Simulation summary

We ran mBEEF on Y2InGe (#38) and found that its mean density of states in a window of roughly ±0.2 eV centred on E_F is 0.638 states/eV per atom and its average v_F is 3.815 10⁵ m/s.

When SiGe3C4 (#6) is calculated with PBEsol (remark: doubtful: the cell and its end members may not have kept one structure), the ΔE_mix vs. Ama2 SiC and Ama2 GeC is 28.98 meV atom⁻¹.

We ran mBEEF on Fe3Ge (Pm-3m) (-1.6% biaxial strain in the (001) plane) and found that its mean density of states in a window of roughly ±0.2 eV centred on E_F is 0.514 states/eV per atom, its average v_F is 4.339 10⁵ m/s, its near-E_F spin polarization is 4.65 %, its highest spin magnetic moment among all atomic sites is 2.561 μB, its strain-induced change in total energy is 2.423 meV atom⁻¹ and its average in-plane stress (tensile positive) is -2.748 GPa. When unstrained Fe3Ge (Pm-3m) is measured, the ordered moment is 2.2 μB (for Fe, by magnetisation measurements).

When GeSi7 (#156) is calculated with PBEsol, the volume per atom is 20.3 Å³ per atom.